Simulation summary

Compound	Space group	Case	Functional	Remark	Result	measured
theta-Al2Cu	-	(101)-oriented surface, film thickness 11.3 Å	LDA	-	work function Φ 4.69 eV	-
rock-salt HfN	-	(110)-oriented surface, film thickness 19.3 Å	LDA	-	density of electronic states g(E) within roughly 0.2 eV on either side of the Fermi level 0.394 states/eV per atom	-
MgAl3B8	#191	-	PBE	-	unit-cell edge length a 3.025 angstrom; unit-cell edge length c 13.31 angstrom	-
Ni2GeSi	#26	(010)-oriented surface, film thickness 16.9 Å	PBEsol	-	work function Φ 4.47 eV	-
WZ InP	-	(10-10)-oriented surface, film thickness 3.6 Å	RPBE+D3	doubtful: it includes the strain energy of another functional's geometry	specific surface energy 0.53 J/m^2	InP (F-43m): surface energy = 0.86 J/m² ((110) face, fracture surface energy)
rammelsbergite (NiAs2)	#58	(100)-oriented surface, film thickness 4.7 Å	MACE-MPA-0 (machine-learned potential)	-	specific surface energy 1.16 J/m^2	-
diamond cubic Si	#227	-	PBE	-	volume per atom 20.4 Å^3/atom	volume = 20.02 Å³/atom (300 K, diffraction)
tetragonal PbO	-	2D sheet, layer number N = 1	rev-vdW-DF2	-	conduction band minimum below the vacuum level 2.32 eV	-
novgorodovaite (CaCH2O3Cl)	-	neutral V(Cl) defect, 32-site supercell	PBEsol	-	mean outward NN displacement Δr around the defect 0.158 angstrom; largest displacement of a host atom 0.262 angstrom	-
Sn2BiNbO6	#146	2D sheet, layer number N = 1	rev-vdW-DF2	-	conduction band minimum below the vacuum level 2.90 eV	-
Cd5S2Se2Te	#119	-	SevenNet-0 (machine-learned potential)	without LO-TO splitting	highest optical phonon frequency at Γ 241 cm⁻¹	-
zinc-blende SiGe	#216	(110)-oriented surface, 7.8 Å film with H-terminated surfaces	PBE	-	calculated minimum direct band gap 1.227 eV	-
pyrite-type PtSb2	#205	-	vdW-DF-cx	-	density of electronic states g(E) within roughly 0.4 eV on either side of the Fermi level 0.186 states/eV per atom	-
ScAl3N4	Pm-3m	O substituting for N (next to 6 Al), 6.25% O	HSE06	doubtful	total spin magnetic moment of the cell 0.000 Bohr magnetons; maximum local spin moment 0.000 Bohr magnetons	-
zinc-blende InSb	F-43m	(110) surface, 11.5 Å film	PBEsol	-	specific surface energy 0.45 J/m^2	-
LaIn2N3	#164	neutral N(i) defect, 24-site supercell	r²SCAN+D4	-	maximum local spin moment 0.163 Bohr magnetons	-
HfZrSi2O8	I-4m2	neutral Zr-on-Si antisite (site 1 of 2), 36-atom cell	PBEsol	-	mean outward NN displacement Δr around the defect 0.217 angstrom; largest displacement of a host atom 0.396 angstrom	-
TiWSi4	#22	neutral V(Si) defect (next to 5 Si, 3 Ti and 2 W), 36-site supercell	r²SCAN	-	mean outward NN displacement Δr around the defect -0.040 angstrom; largest displacement of a host atom 0.151 angstrom	-
B1 PbTe	-	(110)-oriented surface, film thickness 6.8 Å	PBEsol	-	work function Φ 4.48 eV	PbTe (cubic, Fm-3m): work function = 5 eV (298 K)
CdS	#194	(10-10)-oriented surface, film thickness 6.6 Å	r²SCAN	-	avg. NN distance r_NN 2.673 angstrom; slab thickness between the outermost nuclei 5.398 angstrom; shortest interatomic contact 2.659 angstrom	-
GaP	#119	Se(P) defect, (001)-oriented, in-plane biaxial strain of +2.4%, 1 of 16 sites doped	LDA	-	substitution energy E_sub 0.45 eV	-
Ga5AlN4P2	P3m1	neutral Al-on-Ga antisite (site 4 of 5), 36-atom cell, from the pure elements	PBE	-	formation enthalpy -1.64 eV	-
anatase TiO2	#141	F(O) defect, (001)-oriented, in-plane biaxial strain of +2.4%, 1 of 20 sites doped	SevenNet-0 (machine-learned potential)	-	substitution energy E_sub -0.57 eV	-
hcp Cu	-	(10-11)-oriented surface, film thickness 5.9 Å	MEAM (force field)	-	specific surface energy 1.28 J/m^2	Cu (Fm-3m): mean surface energy = 1.65 J/m² (solid-vapour)